chromium(001) slab in Im-3m, no. 229, 8.5 Å thick film by rev-vdW-DF2 (remark: doubtful) -> calculated E_gap 0.00 eV [lab value: bulk Cr (Im-3m): band gap = 0 eV (a metal, no gap)]
KO3Cl, (010) film, about 11 Å thick by HSE06 -> calculated E_gap 6.89 eV
ScAlN2, (110) film, about 8 Å thick ({100} on the underlying cubic axes), with Y for the outermost Sc by HSEsol -> calculated E_gap 0.93 eV
intermetallic Fe2Co3Al(110) slab in P4/mmm, no. 123, 8.1 Å thick film by PBE -> calculated E_gap 0.00 eV